DFT results

With MACE-MPA-0 (machine-learned potential), we obtain for Sc3In2N5 in C2/m a Voigt–Reuss–Hill shear modulus of 115.1 GPa and a modulus of elasticity (Hill average) of 283.7 GPa.

Calculations on GaInPSb in R3m with optB88-vdW yield a Voigt–Reuss–Hill shear modulus of 28.59 GPa, a modulus of elasticity (Hill average) of 72.30 GPa, a C11 of 95.61 GPa, a C12 of 32.94 GPa, a C13 of 25.49 GPa and a C33 of 101.5 GPa.

With DFT-PBE, we obtain for hexagonal-diamond germanium in P6_3/mmc (2H diamond input geometry) (remark: doubtful) a Voigt–Reuss–Hill shear modulus of 42.93 GPa, a modulus of elasticity (Hill average) of 103.8 GPa, a C11 of 121.9 GPa, a C12 of 28.16 GPa, a C13 of 24.32 GPa and a C33 of 138.5 GPa. Experimentally, Ge (Fd-3m) has a shear modulus of 54.6 GPa. Experimentally, Ge (cubic, Fd-3m) has a Young's modulus of 130.3 GPa (298 K).

With SevenNet-0 (machine-learned potential), we obtain for V2CaSrO6 in P4/mmm a Voigt–Reuss–Hill shear modulus of 51.60 GPa, a modulus of elasticity (Hill average) of 138.5 GPa, a C11 of 178.8 GPa, a C12 of 113.3 GPa, a C13 of 128.3 GPa and a C33 of 245.7 GPa.

With DFT-PBEsol, we obtain for Sn2GeSiO8 in I-4 a Voigt–Reuss–Hill shear modulus of 57.57 GPa, a modulus of elasticity (Hill average) of 157.5 GPa, a C11 of 363.7 GPa, a C12 of 201.7 GPa and a C13 of 132.6 GPa.

Calculations on wurtzite mercury(II) telluride (same cell size and shape as CdTe) with DFT-PBEsol (remark: doubtful) yield a Voigt–Reuss–Hill shear modulus of 12.34 GPa, a modulus of elasticity (Hill average) of 33.91 GPa, a C11 of 61.83 GPa, a C12 of 40.68 GPa, a C13 of 30.60 GPa and a C33 of 75.63 GPa. In experiments on unstrained HgTe (F-43m), the shear modulus is 14.7 GPa and the Young's modulus is 39.4 GPa (290 K, Hill average from single-crystal stiffnesses).

With PET-OMat-S (machine-learned potential), we obtain for SnMn2BaO6 in P4/mmm a Voigt–Reuss–Hill shear modulus of 68.76 GPa, a modulus of elasticity (Hill average) of 177.5 GPa, a C11 of 207.9 GPa, a C12 of 113.5 GPa, a C13 of 96.89 GPa and a C33 of 241.1 GPa.

With PET-OMat-S (machine-learned potential), we obtain for SnWO5 in Pm a Voigt–Reuss–Hill shear modulus of 65.73 GPa, a modulus of elasticity (Hill average) of 166.5 GPa, a VRH Poisson's ratio of 0.267, a vL (polycrystal) of 5.691 km/s, a shear sound speed (polycrystalline) of 3.210 km/s and a Debye temperature ΘD from the average sound velocity of 438.7 K.

Calculations on Li3As (trilithium arsenide) in Fm-3m with DFT-PBE yield a Voigt–Reuss–Hill shear modulus of 32.36 GPa, a modulus of elasticity (Hill average) of 76.10 GPa, a C11 of 57.69 GPa, a C12 of 29.82 GPa and a C44 of 56.26 GPa.

With DFT-PBEsol, we obtain for Sc3BPb in Pm-3m a Voigt–Reuss–Hill shear modulus of 70.69 GPa, a modulus of elasticity (Hill average) of 166.0 GPa, a C11 of 199.6 GPa, a C12 of 27.60 GPa, a C44 of 61.98 GPa and a VRH Poisson's ratio of 0.174.

With SevenNet-l3i5 (machine-learned potential), we obtain for BiGaFe3Y in P-6m2 (remark: not the ground state) a Voigt–Reuss–Hill shear modulus of 25.25 GPa, a modulus of elasticity (Hill average) of 68.60 GPa, a C11 of 104.6 GPa, a C12 of 72.23 GPa, a C13 of 48.26 GPa and a C33 of 189.8 GPa.

With rigid-ion Morse (force field), we obtain for SrAl2SnO6 in P4/mmm a Voigt–Reuss–Hill shear modulus of 72.53 GPa, a modulus of elasticity (Hill average) of 193.7 GPa, a C11 of 238.9 GPa, a C12 of 206.3 GPa, a C13 of 137.7 GPa and a C33 of 320.4 GPa.

Calculations on Ca2PbSnO6 in P4/mmm with MACE-MPA-0 (machine-learned potential) yield a Voigt–Reuss–Hill shear modulus of 66.05 GPa, a modulus of elasticity (Hill average) of 171.2 GPa, a C11 of 225.9 GPa, a C12 of 116.2 GPa, a C13 of 76.56 GPa and a C33 of 270.9 GPa.

Calculations on Ge3C in Pmn2_1 with PET-OMAD-S (machine-learned potential) yield a Voigt–Reuss–Hill shear modulus of 58.67 GPa, a modulus of elasticity (Hill average) of 147.3 GPa, a VRH Poisson's ratio of 0.256, a Vickers hardness (empirical model) of 8.859 GPa, a vL (polycrystal) of 5.608 km/s and a shear sound speed (polycrystalline) of 3.213 km/s.

Calculations on Cd2SeSO8 in Amm2 with SevenNet-0 (machine-learned potential) yield a Voigt–Reuss–Hill shear modulus of 20.52 GPa and a modulus of elasticity (Hill average) of 54.11 GPa.

Calculations on AlGaInN3 in Cm with MACE-MPA-0 (machine-learned potential) yield a Voigt–Reuss–Hill shear modulus of 85.51 GPa, a modulus of elasticity (Hill average) of 217.9 GPa, a VRH Poisson's ratio of 0.274, a Vickers hardness (empirical model) of 12.91 GPa, a vL (polycrystal) of 7.004 km/s and a shear sound speed (polycrystalline) of 3.905 km/s.

Calculations on Ni4PdPtFe2 in Amm2 with PET-OMat-S (machine-learned potential) yield a Voigt–Reuss–Hill shear modulus of 82.33 GPa, a modulus of elasticity (Hill average) of 212.0 GPa, a VRH Poisson's ratio of 0.287, a vL (polycrystal) of 5.039 km/s, a shear sound speed (polycrystalline) of 2.753 km/s and a Debye temperature ΘD from the average sound velocity of 395.1 K.

With MACE-MPA-0 (machine-learned potential), we obtain for NbTaCSi in R3m a Voigt–Reuss–Hill shear modulus of 52.49 GPa, a modulus of elasticity (Hill average) of 143.3 GPa, a C11 of 279.0 GPa, a C12 of 138.7 GPa, a C13 of 137.2 GPa and a C33 of 217.4 GPa.

With DFT-PBEsol, we obtain for cubic stannous telluride a Voigt–Reuss–Hill shear modulus of 31.40 GPa, a modulus of elasticity (Hill average) of 77.34 GPa, a C11 of 137.7 GPa, a C12 of 3.19 GPa, a C44 of 17.80 GPa and a vL (polycrystal) of 3.695 km/s. Measurements on it find a shear modulus of 19.7 GPa (ultrasonic pulse echo), a Young's modulus of 51.2 GPa (ultrasonic pulse echo), a C11 of 109.3 GPa (298 K), a C12 of 7.5 GPa (298 K), a C44 of 11.72 GPa (298 K) and a longitudinal speed of sound of 3.005 km/s.

Calculations on MgGdIr4 in F-43m with PET-OMat-S (machine-learned potential) yield a Voigt–Reuss–Hill shear modulus of 45.37 GPa, a modulus of elasticity (Hill average) of 126.3 GPa, a C11 of 220.6 GPa, a C12 of 181.5 GPa, a C44 of 78.86 GPa and a VRH Poisson's ratio of 0.392.

Calculations on Sr3PBi in Pm-3m with DFT-PBEsol yield a Voigt–Reuss–Hill shear modulus of 23.16 GPa, a modulus of elasticity (Hill average) of 56.34 GPa, a C11 of 87.52 GPa, a C12 of 5.94 GPa, a C44 of 15.55 GPa and a VRH Poisson's ratio of 0.217.

With MACE-MPA-0+D3(BJ) (machine-learned potential), we obtain for In2TeSe in P3m1 a Voigt–Reuss–Hill shear modulus of 11.20 GPa, a modulus of elasticity (Hill average) of 28.80 GPa, a C11 of 49.31 GPa, a C12 of 18.92 GPa, a C13 of 10.36 GPa and a C33 of 31.54 GPa.

With MACE-MPA-0 (machine-learned potential), we obtain for VTaC in P-3m1 a Voigt–Reuss–Hill shear modulus of 112.1 GPa, a modulus of elasticity (Hill average) of 295.4 GPa, a C11 of 460.2 GPa, a C12 of 167.4 GPa, a C13 of 172.8 GPa and a C33 of 486.9 GPa.

With MACE-MPA-0 (machine-learned potential), we obtain for Fe5Mn2 in R-3m a Voigt–Reuss–Hill shear modulus of 61.93 GPa, a modulus of elasticity (Hill average) of 146.5 GPa, a C11 of 216.1 GPa, a C12 of 45.96 GPa, a C13 of -12.22 GPa and a C33 of 221.3 GPa.